First-principles data

Formula, Space group, Case, Functional, Remark, Result, expt.
SrAl2Ge2, "P-3m1, trigonal", free carriers (electrons), HSE06 + SOC, -, "Seebeck coefficient (1e+18 cm⁻³ doping, 600 K) -83 μV/K; Seebeck coefficient (1e+19 cm⁻³ doping, 600 K) -92 μV/K; Seebeck coefficient (1e+20 cm⁻³ doping, 600 K) -128 μV/K; Seebeck coefficient (1e+21 cm⁻³ doping, 600 K) -57 μV/K", -
Cs3Ho2Br9, "R-3c, rhombohedral", -, r²SCAN+rVV10, -, cell volume per atom 35.7 A^3/atom, volume = 35.69 Å³/atom (diffraction)
Cu2AlCrO4, "P-3m1, trigonal", -, r²SCAN+U, -, Cu-projected mean phonon frequency 169 cm-1; Al-projected mean phonon frequency 410 cm-1; Cr-projected mean phonon frequency 331 cm-1; O-projected mean phonon frequency 523 cm-1, -
CaPtF6, "P-31c, trigonal", 300 K, DFT (r2SCAN), -, heat-carrier mean free path (median) 7.8 nm; median phonon group velocity (heat-carrying modes) 1.9 km/s; median lifetime of the phonons responsible for heat conduction 4.1 ps, -
CaAl2O4, "P21/m, monoclinic", -, DFT (r2SCAN), -, average linear thermal expansion coefficient at 300 K 7.8 ppm/°C; mean coefficient of linear thermal expansion from 300 to 1000 K 9.8 ppm/°C; full-QHA average linear expansion coefficient α at 300 K 8.1 ppm/°C; thermodynamic Gruneisen parameter (300 K) 1.39; (∂P/∂T)_V at 300 K 3.8 MPa/K; relative volume increase due to zero-point motion 0.94 % of volume, CaAl2O4 (P21/c): linear thermal expansion coefficient = 6.8 10⁻⁶/K (273 to 1473 K)
Na3LiWO5, "P-1, triclinic", -, DFT (r2SCAN), without LO-TO splitting, highest optical phonon frequency at Γ 825 cm-1, -
PtIn2, "Fm-3m, cubic", -, DFT (r2SCAN), -, pressure derivative of the highest mode frequency 3.4 cm-1/GPa; mode Grüneisen parameter γ(ω_max) 2.70; γ_min for phonon modes with ω ≥ 50 cm-1 2.1; bulk modulus of elasticity 107 GPa, -
MgP2, "P43212, tetragonal", -, r²SCAN + SOC, -, Seebeck coefficient at zero doping and 900 K with 1/τ(E) ∝ DOS(E) -873 μV/K, -
BaSeS2, "P-421m, tetragonal", -, r²SCAN+rVV10, -, Ba-projected mean phonon frequency 83 cm-1; Se-projected mean phonon frequency 147 cm-1; S-projected mean phonon frequency 215 cm-1, -
InS, "R3m, rhombohedral", -, r²SCAN+rVV10, -, gravimetric heat capacity at constant volume (298 K) 0.322 J/g·K, -
ScIrSi, Pnma, electrons, HSE06 + SOC, -, "Seebeck coefficient (1e+18 cm⁻³ doping, 300 K) 11 μV/K; Seebeck coefficient (1e+19 cm⁻³ doping, 300 K) 10 μV/K; Seebeck coefficient (1e+20 cm⁻³ doping, 300 K) 5 μV/K; Seebeck coefficient (1e+21 cm⁻³ doping, 300 K) -39 μV/K", -
In2SiF6, "Fmmm, orthorhombic", -, r²SCAN+rVV10, -, highest phonon frequency ω_max 822 cm-1; highest zone-center longitudinal optical phonon frequency 822 cm-1; average phonon frequency ⟨ω⟩ 297 cm-1; TD derived from the average phonon frequency 570 K; largest phonon band gap 132 cm-1; phonon zero-point energy EZP 55.3 meV per atom, -
Cu2HgGeTeS3, "Cm, monoclinic", free carriers (electrons), r²SCAN + SOC, "The undoped crystal's own electrons and holes change the coefficient by 10 μV/K or more up to 10¹⁹ per cm³ at 600 K and up to 10¹⁹ at 900 K, and the second set's often at heavier doping and lower temperature too. Those values hang on the gap, and on giving electrons and holes the same relaxation time. r2SCAN usually makes a gap too narrow. HSE06 gives these bands a gap of 0.80 eV", "Seebeck coefficient (1e+18 cm⁻³ doping, 300 K) -194 μV/K; Seebeck coefficient (1e+19 cm⁻³ doping, 300 K) -99 μV/K; Seebeck coefficient (1e+20 cm⁻³ doping, 300 K) -46 μV/K", -
FeIn2TeSe3, "P1, triclinic", 600 K, r²SCAN+rVV10, -, "single-grain lattice thermal conductivity κl (a axis, 100 nm grain) 1.0 W m⁻¹ K⁻¹; b-axis κph within one 100 nm crystallite 1.1 W m⁻¹ K⁻¹; single-grain lattice thermal conductivity κl (c axis, 100 nm grain) 1.3 W m⁻¹ K⁻¹", -
Sr3MgTa2O9, "P-3m1, trigonal", -, DFT (r2SCAN), has imaginary modes, ε∞ 4.02; ε0 − ε∞ 38.5; optical index n 2.00; birefringence Δn 0.023; below-gap reflectance 0.112; electronic polarizability volume 23.1 Å³ per formula unit, -
Sr2WO5, "C2/c, monoclinic", hole transport, HSE06 + SOC, -, peak τ-scaled power factor σS²/τ at 300 K 8.2 ×10¹⁰ W/(m K² s); peak τ-scaled power factor σS²/τ at 600 K 19 ×10¹⁰ W/(m K² s); peak τ-scaled power factor σS²/τ at 900 K 27 ×10¹⁰ W/(m K² s), -